Computed values

zinc-blende mercury(II) telluride
functional: AM05
volume: 35 Å³/atom
experiment: volume = 33.50 Å³/atom (diffraction)

HfW2VO8 [P2/m, monoclinic]
functional: DFT (PBEsol)
volume: 11 Å³/atom

GeBr4 [P-43m]
functional: r2SCAN+rVV10
calculated band gap: 2.6 eV

SrGeO3 (strontium metagermanate) [R32, rhombohedral]
functional: DFT (PBE)
remark: doubtful
hole mass (harmonic mean over directions): 2.345 m_e

ordered AlP0.5As0.5 [R3m, rhombohedral]
functional: DFT (PBEsol)
formation energy: -0.5 eV/atom

HfZrNbSe6, two-dimensional (2D) nanosheet
functional: DFT (PBE)
density of states within about 0.2 eV of the Fermi level: 0.502 states/eV per atom

YCl3 (yttrium trichloride), two-dimensional (2D) nanosheet
functional: DFT (PBEsol)
electron affinity: 3.3 eV

Cs2CuAlI6 [Fm-3m]
functional: PET-OMAD-S (machine-learned potential)
volume: 35 Å³/atom